DFT results

DFT (r2SCAN) predicts that HfMo5Ge2 [P-4m2] has a resistivity at 300 K of 29.7 μΩ cm.
DFT (r2SCAN) predicts that NiRhSr [Imma] (at the lattice parameters of CaRhNi) has a resistivity at 300 K of 17.2 μΩ cm.
DFT (r2SCAN) gives Ag [Fm3̄m] (uniaxial strain ∥ [110]: +1%) a resistivity at 300 K of 1.8 μΩ cm. Experimentally, unstrained Ag (fcc, Fm-3m) has a resistivity of 1.6 μΩ cm (293 K).
DFT (r2SCAN) gives AlNi₂Y [P6₃/mmc] (at the lattice parameters of ScNi₂Al) a resistivity at 300 K of 15.6 μΩ cm.
DFT (r2SCAN) gives RuPt2Zn [P4/mmm] a resistivity at 300 K of 17.2 μΩ cm.
DFT (r2SCAN) predicts that AgAuY [Cmcm] has a resistivity at 300 K of 21.5 μΩ cm.
DFT (PBEsol) predicts that NbS [P6̄m2] has a resistivity at 300 K of 16.0 μΩ cm.
DFT (PBEsol) predicts that Hf₃C₂ [R3̄m] has a resistivity at 300 K of 19.2 μΩ cm.
DFT (r2SCAN) gives In₃Ir₂ [P3̄m1] a resistivity at 300 K of 17.6 μΩ cm.
DFT (r2SCAN) gives PdNb₃ [Pm3̄n] (remark: doubtful) a resistivity at 300 K of 211.2 μΩ cm.
DFT (PBEsol) predicts that NbPt2Ni [I-4m2] has a resistivity at 300 K of 17.3 μΩ cm.
DFT (r2SCAN) predicts that GaZn₂Sc₃ [P3̄m1] has a resistivity at 300 K of 27.1 μΩ cm.
DFT (PBEsol) predicts that Ti4InGeN2 [P-6m2] has a resistivity at 300 K of 28.2 μΩ cm.
DFT (PBEsol) gives CuBa [Cmcm] (at the lattice parameters of BaZn) a resistivity at 300 K of 76.4 μΩ cm.
DFT (PBEsol) predicts that CaGa3Ge [Cm] has a resistivity at 300 K of 36.9 μΩ cm.
DFT (PBEsol) predicts that ZnPdPt [I4mm] has a resistivity at 300 K of 3.9 μΩ cm.
DFT (PBEsol) predicts that IrRuBaAs₂ [I4̄m2] has a resistivity at 300 K of 46.6 μΩ cm.
DFT (r2SCAN) predicts that W₅TiTa₂ [Pmm2] has a resistivity at 300 K of 66.6 μΩ cm.
DFT (PBEsol) predicts that WV₃Si₂C₂ [P3m1] has a resistivity at 300 K of 36.4 μΩ cm.
DFT (PBEsol) gives Zn₂Sr₃Ba [P4mm] a resistivity at 300 K of 36.2 μΩ cm.
DFT (PBEsol) gives AlB2-type ScB2 [P6/mmm] a resistivity at 300 K of 7.6 μΩ cm. In the lab, it shows a resistivity of 55 μΩ cm.
DFT (PBEsol) gives LaCo2B2 [I4/mmm] (-1% biaxial strain in the (001) plane) a resistivity at 300 K of 19.5 μΩ cm. Experiment gives unstrained LaCo2B2 (I4/mmm) a resistivity of 70 μΩ cm (polycrystal, 300 K, DC four-probe).
DFT (PBEsol) predicts that Mo4CuGa [I422] (on the lattice of Ta4CuGa) has a resistivity at 300 K of 117.8 μΩ cm.
DFT (PBEsol) gives PtPdSi₂ [Pmn2₁] a resistivity at 300 K of 17.2 μΩ cm.